Calculated properties

CuN$_3$(100) surface (I4$_1$/amd) | r²SCAN+rVV10 | surface energy σ: 0.17 J m⁻²
Cs2ZnSnTe4 (Fddd) | r²SCAN+rVV10 | E$_{form}$: -0.80 eV atom⁻¹
In$_2$Ag$_2$Te$_3$Se (C2) | r²SCAN+rVV10 | magnetization M: 0.00 μ_B/atom
TaCu$_3$Te$_3$S (R3m) | r²SCAN+rVV10 | E$_{form}$: -0.39 eV atom⁻¹
ordered In$_{0.5}$Ga$_{0.5}$Te (R3m), temperature: 300 | Boltzmann equation in r²SCAN+rVV10 | lattice thermal conductivity (κ$_{xx}$ + κ$_{yy}$ + κ$_{zz}$)/3 at room temperature (r2SCAN, BTE): 7.22 W m⁻¹ K⁻¹ | lattice thermal conductivity along the least conductive direction at room temperature (BTE, r2SCAN): 1.29 W m⁻¹ K⁻¹ | r2SCAN Boltzmann-transport lattice thermal conductivity anisotropy (highest/lowest direction) at room temperature: 7.92 | ⟨Γ/ω⟩ (phonon BTE, r2SCAN, 300 K): 0.85 % | ratio of coherence conductivity κ$_c$ to total lattice thermal conductivity κ$_L$ at room temperature (BTE with the r2SCAN functional): 0.31 %
ordered Mg$_{0.75}$Cd$_{0.25}$S (P$\bar{4}$3m) | DFT-r2SCAN | calculated density: 2.79 g/cm3 | energy above the convex hull of competing phases: 24 meV/atom | cohesive energy (E$_{coh}$): 3.69 eV atom⁻¹
Be$_3$N$_2$ (R3m), temperature: 300, bands: hse06, carriers: electrons, doping: 19 | AMSET without the carriers' screening of phonons (r²SCAN's bands fitted to HSE06's, with spin-orbit coupling) | AMSET thermopower at n = 10¹⁹ cm⁻³ and T = 300 K: -231 μV K⁻¹ | peak n-type thermoelectric power factor S²σ at room temperature from AMSET: 18.0 μW/(cm K²) | AMSET power factor at room temperature and optimal electron doping along the most favourable axis: 21.1 μW/(cm K²) | thermoelectric power factor (PF) anisotropy ratio, best/worst axis, with electron doping optimised for the best axis (AMSET, T = 300 K): 1.3 | maximum n-type thermoelectric figure of merit at room temperature for an assumed κ$_L$: 0.49
InScSe$_2$ (R$\bar{3}$m) | vdW-DF-cx | E$_{form}$: -1.22 eV atom⁻¹
SnSb$_2$Te$_4$ (P6$_3$mc) | r²SCAN+rVV10 | incompressibility: 33 GPa; vs measured: SnSb2Te4 (R-3m): bulk modulus = 31.6 GPa (300 K, high-pressure powder XRD)
WO3 (P63/mcm) | DFT-r2SCAN | shear modulus of elasticity: 77 GPa | Young's modulus: 196 GPa
Sr2CdO3 (P-3m1) | DFT-HSE06 | calculated band gap: 3.62 eV
ZnLiNaS$_2$ (P3m1) | DFT-r2SCAN | shear modulus of elasticity: 28.2 GPa | Young's modulus: 70.2 GPa